DFT results

iron diantimonide [No. 140] / LDA (VWN) / net spin moment: 0.73 μ_B/atom
Ba2Mg3Si [R-3m] / HSEsol / DOS near E_F (about ±0.2 eV): 0.537 states/eV per atom / G_Hill: 21.67 GPa / VRH-averaged elastic modulus E: 53.10 GPa / C11: 63.55 GPa / C12: 22.46 GPa / C13: 15.44 GPa
Mg3CdF8 [No. 71] / r2SCAN meta-GGA / calculated energy band gap: 5.79 eV
CdZn4Se5 [No. 160], -2.25% (0001) biaxial strain / LMBJ / calculated smallest direct gap: 2.196 eV [lab value: Cd0.2Zn0.8Se (alloy, zincblende, F-43m): band gap 2.37 eV (film, 300 K, spectroscopic ellipsometry)]
In3Ga2P5 [No. 160] / DFT (PBEsol) / cell volume per atom: 23.3 Å³/atom
Pd2SiGeS8 [No. 2] / rVV10 / cell volume per atom: 19.4 Å³/atom
titania(B) [No. 12], uniaxial strain ε = +1% along [001] / r2SCAN meta-GGA / strain energy: 0.756 meV/atom / tension-positive uniaxial stress: 2.046 GPa
AuPO4 [C2/c] / DFT-LDA / cell volume per atom: 13.5 Å³/atom
Fe2Co2PtNi [No. 123] / PET-OMat-S (machine-learned potential) / formation energy from the elements: -0.02 eV atom⁻¹
Hg3In3As2PSe3 [No. 8] / DFT (PBEsol) / formation energy from the elements: -0.22 eV atom⁻¹
Ba2SbCl [No. 166] / DFT (PBEsol) / hole effective mass m_h* harmonically averaged over directions: 0.561 m0 / G_Hill: 13.02 GPa / VRH-averaged elastic modulus E: 32.78 GPa / C11: 47.60 GPa / C12: 17.98 GPa
In5SnBi2SbTe [No. 1] / HSE06 hybrid DFT / formation energy from the elements: -0.15 eV atom⁻¹